Calculated properties

Within PET-MAD-S 1.6 (machine-learned potential), Nb3Sb [Pm-3n] (+2.4% biaxial strain in the (110) plane) is found to have an E_strain of 18.27 meV atom⁻¹ and an average in-plane stress (σxx + σyy)/2 (tensile > 0) of 6.345 GPa.

Hf2SnSSe5 [P3m1] was studied in HSE06+D3(BJ), where its lowest ω_opt(Γ) (< 0 if imaginary) equals 22.55 cm^-1.

SnGe [#8] was studied in r2SCAN meta-GGA, where its DOS near EF (about ±0.4 eV) equals 0.036 states/eV per atom.

HfNiZn2 [#216] was studied in r2SCAN meta-GGA, where its lowest ω_opt(Γ) (< 0 if imaginary) equals 140.7 cm^-1.

BSe [#166] (under 1 GPa pressure) was studied in r²SCAN+D3(BJ), where its ΔV/V equals -2.680 %.

Within HSE06 hybrid DFT, ZrGeTe [#129] is found to have a volume per atom of 21.5 Å^3/atom. Experimentally, ZrGeTe (P4/nmm) has a volume of 21.42 Å³/atom (diffraction).

Within MACE-MPA-0 (machine-learned potential), La2Ta3NbIr4 [#21] is found to have a compression modulus of 139 GPa.

Within r²SCAN+D3(BJ), TiSSe [#166] is found to have a lowest ω_opt(Γ) (< 0 if imaginary) of 27.41 cm^-1.